Calculated properties

- GaMn [Pm-3m, cubic]: WC V/N 13 Å³ per atom
- In2O3 [C2/m, monoclinic]: r²SCAN V/N 12 Å³ per atom; vs measured: In2O3 (R-3c): volume 12.61 Å³/atom (diffraction)